Calculated properties

Crystal; Space group; Method; Result; experimental value
Fr2YbBr4; I4/mmm; r²SCAN+rVV10; "E above hull 9 meV per atom; density 5.40 g/cm^3; spin-orbit-corrected formation energy per atom -2.087 eV per atom"; -
URu4B4; I41/acd; r2SCAN; average volume per atom 12 A^3/atom; volume = 11.58 Å³/atom (diffraction)
Sr3Zn3Ga8; C2/m; r2SCAN; "real part of the relative permittivity at 633 nm -13; ε2 at 633 nm 22"; -
Ca7CoN6; Pbcn; r²SCAN shifted to the HSE06 gap; "zero-frequency electronic refractive index 2.46; ε_inf 6.06; n(589 nm) 2.84; optical anisotropy Δn in the long-wavelength limit 0.052; birefringence (λ = 589 nm) 0.159; absorption threshold for vertical transitions at α = 1 μm⁻¹ 2.15 eV"; -